Computed values

HfSiO4 (F-43m) by RPBE => formation energy -2.9 eV/atom; vs measured: HfSiO4 (hafnon (zircon structure), I41/amd): formation enthalpy = -2050.6 kJ/mol (298 K, drop solution calorimetry)
ordered In₀.₅Al₀.₅N (R-3m, no. 166), +1% (0001) biaxial strain by WC => volume 11 Å³/atom
BaO₂ (Cmmm, no. 65) by PBEsol => density 5.701 g/cm³, mean distance to the nearest neighbour 1.909 Å, lattice constant a 3.883 Å, lattice constant b 7.182 Å, lattice constant c 3.537 Å, shortest distance from Ba to another atom 2.731 Å; vs measured: BaO2 (tetragonal, I4/mmm): density = 5.43 g/cm³
NbMoS4 (P-6m2) by LDA => density of states at the Fermi level 0.421 states/eV per atom
LaFeO₃ (Pm-3m, no. 221), P = 20 GPa by r²SCAN => net magnetic moment 0.6 μB/atom; vs measured: LaFeO3 (orthorhombic perovskite, Pnma) at ambient pressure: saturation moment per atom = 0.0088 μB (single crystal, in a saturating field, weak ferromagnetic moment of canted antiferromagnet, bulk)
ordered AlSe₀.₇₅S₀.₂₅ (P3m1, no. 156) by LDA (remark: without LO-TO splitting) => highest zone-center phonon frequency 473 cm-1
Na₃FeO₃ (P2₁/c, no. 14) by PBE+U => formation energy -1.7 eV/atom
BiPd (Cmc2₁, no. 36), +0.5% (001) biaxial strain by PBE => lattice constant a 8.968 Å, lattice constant b 7.357 Å, lattice constant c 10.70 Å, density 11.87 g/cm³, mean distance to the nearest neighbour 2.899 Å, shortest distance from Pd to its first shell of neighbours 2.883 Å; vs measured: BiPd (Cmc21): a = 8.707, b = 7.203, c = 10.662 Å (diffraction, on the paper's own axes); unstrained BiPd (sobolevskite, P63/mmc): density = 11.88 g/cm³ (X-ray density)
Na₂Se (P6₃/mmc, no. 194), at the lattice parameters of Na₂S by SevenNet-0 (machine-learned potential) => elastic constant C44 17.31 GPa
ordered ZnS₀.₅Se₀.₅ (P3m1, no. 156), -4.5% (0001) biaxial strain, out-of-plane dimension fixed by PBE+D3 => mean electron effective mass 0.15 m_e
ZrSnO₄ (Cmmm, no. 65) by GW (G0W0@PBE) => computed band gap 3.9 eV
Na₃PS₄ (P-42₁c, no. 114), P = 3 GPa by HSE06@PBE => computed band gap 3.1 eV; vs measured: Na3PS4 (P-421c) at ambient pressure: band gap = 4.05 eV (powder, UV-vis diffuse reflectance)
InAl₂Sb₃ (P3m1, no. 156), ε_[0001] = +0.5%, uniaxial by PBEsol (remark: without LO-TO splitting) => highest zone-center phonon frequency 315 cm-1
ScNbC₂ (P4/mmm, no. 123) by PBEsol => density of states within about 0.2 eV of the Fermi level 0.173 states/eV per atom, mean Fermi velocity 4.681 10⁵ m/s
Li₂NbSbO₆ (R3, no. 146) by PBE => volume 12 Å³/atom
orthorhombic tridymite (SiO₂) (C222₁, no. 20), -0.75% (001) biaxial strain by PBEsol => lattice constant a 4.961 Å, lattice constant b 8.809 Å, lattice constant c 8.321 Å, density 2.195 g/cm³, mean distance to the nearest neighbour 1.615 Å, shortest distance from Si to its first shell of neighbours 1.610 Å; vs measured: SiO2 (C2221): a = 5.034, b = 8.755, c = 8.212 Å (diffraction, on the paper's own axes); unstrained SiO2 (α-tridymite, C2221): density = 2.26 g/cm³
PdAu (R-3m, no. 166), +1% (0001) biaxial strain, out-of-plane dimension fixed by PBEsol => mean distance to the nearest neighbour 2.816 Å, shortest distance from Au to its first shell of neighbours 2.816 Å, longest distance from Au to its first shell of neighbours 2.846 Å
8H-SiC by PET-OMAD-S (machine-learned potential) => volume 10 Å³/atom; vs measured: volume = 10.34 Å³/atom (8-layer polytype, diffraction)
Al2CS (R3m), -1% uniaxial strain along [1-100] by PBE => volume 16 Å³/atom
ordered Ge₀.₂Si₀.₈C (P3m1, no. 156), at the lattice parameters of SnSi₄C₅ by GFN1-xTB (tight binding) => mean electron effective mass 0.54 m_e
LiTiAg₂ (Fm-3m, no. 225) by PET-OMAD-S (machine-learned potential) (remark: without LO-TO splitting) => highest zone-center phonon frequency 369 cm-1
MgBi₂TiO₆ (R-3, no. 148), +0.5% (0001) biaxial strain by HSE06 => computed smallest direct gap 3.689 eV
cubic perovskite YAlO₃ by LDA => formation energy -3.6 eV/atom; vs measured: YAlO3 (perovskite, Pnma): formation enthalpy = -1813.4 kJ/mol (298 K)
ordered PbZr₀.₅Ti₀.₅O₃ (Pmm2, no. 25), +0.5% (100) biaxial strain by MACE-MPA-0 (machine-learned potential) (remark: doubtful: it relaxed to a cell whose proportions differ from the given one's by over 8%) => energy relative to the unstrained cell 0.254 meV/atom, mean in-plane stress, positive in tension 0.544 GPa